DFT results

rhombohedral AlGa5InP7 [R3m] / r2SCAN (remark: doubtful) / conduction-band effective mass: 0.35 m_0
tetragonal Ni3V [I4/mmm], same cell size and shape as TaNi3 / OFR2 (remark: doubtful: the average over energy may be far from the value at the Fermi level itself, and can even change the other way) / density of states within about 0.2 eV of the Fermi energy: 0.744 states/eV per atom
orthorhombic SiZr2TiO8 [Cmm2] / evGW0@r2SCAN / calculated band-gap energy: 4.43 eV
orthorhombic CuRhTi4 [Cmmm] / PBEsol / lowest optical phonon frequency at Γ (imaginary shown as negative): 109.0 cm^-1
tetragonal GeS2 [I-42d], (110) in-plane biaxial strain of -1.2% / HSE06 / atomic volume: 24.4 Å³ per atom [experimental value: unstrained GeS2 (I-42d): volume 22.88 Å³/atom (diffraction)]
tetragonal Cu2AgPSe4 [I-42m] / r2SCAN / ΔHf: -0.19 eV atom⁻¹
tetragonal In2PTe [P4/mmm] / r2SCAN / density of states within about 0.4 eV of the Fermi energy: 0.253 states/eV per atom
TlPF6 [R-3m], +1.6% biaxial strain in the (0001) plane / r2SCAN / lattice constant c: 7.352 Å / mass density: 4.805 g/cm^3 / avg. NN distance rNN: 1.797 Å / strain perpendicular to the (0001) plane: -0.705 % [experimental value: unstrained TlPF6 (phase not stated): density 4.6 g/cm³ (298 K)]
BaAl2C2 [P-3m1], on the lattice of SrAl2C2 / r2SCAN+D3(BJ) / calculated band-gap energy: 0.00 eV
CeSnO4 [P4/mmm], 1 + 1 superlattice / SevenNet-0 (machine-learned potential) / atomic volume: 12.7 Å³ per atom
hexagonal Zr2Te [P63/mmc] / HSE06 / atomic volume: 24.1 Å³ per atom
cubic TaTi3C [Pm-3m] / r2SCAN / atomic volume: 15.0 Å³ per atom
tetragonal Zn2NiSi [I-4m2] / PET-OMat-S (machine-learned potential) / ΔHf: -0.05 eV atom⁻¹
rhombohedral CeRbS2 [R-3m], uniaxial strain ∥ [1-100]: -1.2% / MACE-MPA-0 (machine-learned potential) / lowest optical phonon frequency at Γ (imaginary shown as negative): 65.46 cm^-1
rhombohedral ordered Sn0.125Ge0.125Si0.75 [R3m] / r2SCAN / ΔHf: 0.08 eV atom⁻¹
tetragonal AlHg2AgS4 [I-42m] / DD-r2SCANH / calculated band-gap energy: 1.75 eV
BiInSb2S6 [R3m] / LDA / ΔHf: -0.57 eV atom⁻¹
pyrite-type SnO2, applied [110]–[001] shear of +1.5% / PET-MAD-S 1.6 (machine-learned potential) / lowest optical phonon frequency at Γ (imaginary shown as negative): 105.0 cm^-1
triclinic ordered Mg0.5Zn0.5Se0.5S0.5 [P1], (001) in-plane biaxial strain of -1.2% / GLLB-SC / calculated smallest valence-to-conduction band gap at the same k-point: 3.437 eV
tetragonal Cu2AuAg5 [I4/mmm] / rMS-RPBEl / density of states within about 0.2 eV of the Fermi energy: 0.278 states/eV per atom
monoclinic Cu6Zn2MgBa3 [C2/m] / r2SCAN+SOC (remark: doubtful: it includes the strain energy of another functional's geometry) / ΔHf: -0.09 eV atom⁻¹
K3SbSe3 [R3m], on the lattice of K3SbTe3 / r2SCAN / lowest optical phonon frequency at Γ (imaginary shown as negative): 41.94 cm^-1 / mean high-frequency relative permittivity: 3.686 / long-wavelength index of refraction (isotropic average): 1.920 / extraordinary minus ordinary refractive index: -0.210
orthorhombic HfTiZrN3 [Imm2] / MACE-MPA-0 (machine-learned potential) / ΔHf: -1.75 eV atom⁻¹
orthorhombic Ga4InAlPAs5 [Pmm2] / r2SCAN / atomic volume: 23.2 Å³ per atom